Crystal; Symmetry; Case; Theory; Remark; Result; experiment
Pt5Ti; Cmmm, orthorhombic; in the unit cell of TiRu5; hybrid DFT (HSE06); -; computed energy band gap 0.00 eV; -
NbRuSi; P-6m2, hexagonal; biaxial ε_∥ = +1%, (10-10) plane; rev-vdW-DF2; -; mean atomic volume 15.2 A^3/atom; -
Ag2GeMgSe4; I-4, tetragonal; -; DFT (PBEsol); -; θ_D from the mean sound velocity 191.9 K; -
CaMg2P2O8; R-3; -; DFT (PBEsol); -; conduction-band effective mass 0.43 m_0; -
GePdTi; P-62m, hexagonal; [11-20] axis strained uniaxially by +1%; DFT (r2SCAN); -; mean atomic volume 15.6 A^3/atom; unstrained GePdTi (P-62m): volume = 15.52 Å³/atom (293 K, diffraction)
ZrTaMo2Ge2; P4mm; -; hybrid DFT (HSE06); -; ΔE_f -0.40 eV per atom; -
F6LiNb; Fm-3m, cubic; -; DFT-LDA; doubtful; m_h* (harmonic average over directions) 3.247 m_0; -
Nb5Pt2Ta3; Amm2, orthorhombic; -; DFT (r2SCAN); -; "density of states N(E) averaged over approximately E_F ± 0.4 eV 1.005 states/eV per atom; highest phonon frequency at q = 0 for the cell used in the calculation 234.2 cm⁻¹; Ta4Pt–Nb4Pt mixing energy (Fmmm endmembers as reference) 3.231 meV per atom"; -
YAu2Si2; I4/mmm; -; hybrid DFT (HSE06); -; density of states N(E) averaged over approximately E_F ± 0.2 eV 0.193 states/eV per atom; -
NaSbZn; P-6m2, hexagonal; -; DFT (r2SCAN); -; mean atomic volume 27.4 A^3/atom; NaSbZn (P4/nmm): volume = 24.61 Å³/atom (diffraction)
AsGa2Sb; P3m1, trigonal; (3,3) superlattice; DFT (r2SCAN); -; mean atomic volume 25.8 A^3/atom; -
CsGa2RbS4; C2, monoclinic; -; PET-OMAD-S (machine-learned potential); -; "Voigt–Reuss–Hill shear modulus 7.40 GPa; E_Hill 19.11 GPa; highest phonon frequency at q = 0 for the cell used in the calculation 380.9 cm⁻¹; Voigt-Reuss-Hill Poisson ratio ν_VRH 0.291; longitudinal acoustic velocity (polycrystalline average) 2.695 km/s; isotropic aggregate V_S 1.464 km/s"; -
As2O8SrZr; C2/m, monoclinic; -; r2SCAN+D3(BJ)-ATM; -; mean atomic volume 14.8 A^3/atom; -
O8Sn3Ti; Immm, orthorhombic; -; DFT (PBEsol); -; "highest phonon frequency at q = 0 for the cell used in the calculation 743.9 cm⁻¹; TiO2–SnO2 mixing energy (P42/mnm endmembers as reference) 25.52 meV per atom"; -
AgNi4Sn; F-43m; -; PET-OMat-S (machine-learned potential); -; ΔE_f 0.03 eV per atom; -
CaAg2Ga; R-3m; -; r2SCAN-L; -; computed energy band gap 0.00 eV; -
InN4Sc2Y; P2/m, monoclinic; -; DFT-LDA; -; conduction-band effective mass 0.25 m_0; -
Cd2PbSeSnTe3; Pm, monoclinic; -; DFT (r2SCAN); -; mean atomic volume 34.4 A^3/atom; -
PPdY; P6_3/mmc, hexagonal; biaxial ε_∥ = +3%, (0001) plane; OFR2; -; "E_strain 24.60 meV per atom; ⟨σ_∥⟩ (tension positive) 7.260 GPa"; -
La2LuO6Sc; P-6m2, hexagonal; -; r2SCAN+D3(BJ)-ATM; -; mean atomic volume 19.2 A^3/atom; -
NiRu2Ti; P4/mmm, tetragonal; -; hybrid DFT (HSE06); -; bulk elastic modulus 260 GPa; -
AsAu2Cs3PRb; Pm, monoclinic; -; DFT (r2SCAN); -; computed minimum direct band gap 1.157 eV; -
Al3CoTi2; R-3m, rhombohedral; -; DFT (PBEsol); -; "density of states N(E) averaged over approximately E_F ± 0.2 eV 1.044 states/eV per atom; Voigt–Reuss–Hill shear modulus 99.37 GPa; E_Hill 241.6 GPa; C11 265.2 GPa; C12 67.07 GPa; C13 83.44 GPa"; -
Co2Ag3; R-3m; -; r2SCAN+rVV10; -; "density of states N(E) averaged over approximately E_F ± 0.2 eV 0.517 states/eV per atom; spin polarization near the Fermi level -51.66 %; largest local spin magnetic moment μ_spin 2.047 μB"; -